First-principles data

formula	symmetry	theory	remark	result	observed
Li$_{2}$In$_{2}$GeSe$_{6}$	Cc	r2SCAN+D3	-	a 12.756 Å; b-axis lattice constant 7.434 Å; c lattice constant 12.688 Å; β 110.08 °	a = 12.723, b = 7.453, c = 12.67 Å (single crystal, 296 K, single-crystal diffraction, on the paper's own axes)
Fe$_{2}$(SeO$_{3}$)$_{3}$ (ferric selenite)	P6$_{3}$/m	revPBE+D3	D3 may have made this false	Fe spin magnetic moment m$_{s}$ 3.66 μB	-
Fe2P-type Pt2Ge	P-62m	optB88-vdW	-	a 6.836 Å; c lattice constant 3.545 Å	a = 6.68, c = 3.53 Å (Fe2P type)
K4Si23	Pm-3n	rev-vdW-DF2	-	longitudinal elastic wave velocity 7.65 km s⁻¹; shear wave velocity 4.59 km s⁻¹; characteristic Debye temperature Θ 554 K	Debye temperature = 577 K (type-I clathrate)